{"formula": "TiGeSi", "sg": "C2/c", "case": "uniaxial strain ε = +2% along [001]", "xc": "PBE", "cell volume per atom [Å³/atom]": 15.3}
{"formula": "GeLaYO4", "sg": "I4mm", "xc": "SevenNet-0 (machine-learned potential)", "cell volume per atom [Å³/atom]": 14.2}
{"formula": "NbBiTe4", "sg": "Imma", "case": "ε_biax = +0.5% in the (010) plane", "xc": "PET-OMAD-S (machine-learned potential)", "cell volume per atom [Å³/atom]": 32.4}
{"formula": "GeSi2C2Sn", "sg": "Cm", "case": "-2% uniaxial strain along [001]", "xc": "PBEsol", "cell volume per atom [Å³/atom]": 15.0}
{"formula": "CoCuBaAs2", "sg": "I-4m2", "case": "ε_biax = -1% in the (001) plane", "xc": "PBE", "cell volume per atom [Å³/atom]": 20.7}
{"formula": "Ga8ScBa", "sg": "C2/m", "xc": "PBEsol", "cell volume per atom [Å³/atom]": 20.1}
{"formula": "CaGe2O5", "sg": "P-1", "xc": "rigid-ion Morse (force field)", "remark": "doubtful", "cell volume per atom [Å³/atom]": 11.8, "experiment": "volume 11.35 Å³/atom (diffraction)"}
{"formula": "Pb2TiSnO6", "sg": "Pmm2", "case": "+0.5% biaxial strain in the (001) plane", "xc": "SevenNet-0 (machine-learned potential)", "cell volume per atom [Å³/atom]": 13.8}
{"formula": "InGaSb2", "sg": "P3m1", "xc": "r2SCAN+rVV10", "cell volume per atom [Å³/atom]": 31.7}
{"formula": "GaSc5N6", "sg": "C2/m", "xc": "PBE", "cell volume per atom [Å³/atom]": 11.3}
{"formula": "CuSnCdO3", "sg": "P4mm", "xc": "PBE+D3(BJ)", "cell volume per atom [Å³/atom]": 13.7}
{"formula": "ZrHf2Se6", "sg": "P-3m1", "case": "ε_biax = -0.8% in the (0001) plane", "xc": "PBE+D3(BJ)", "cell volume per atom [Å³/atom]": 23.9}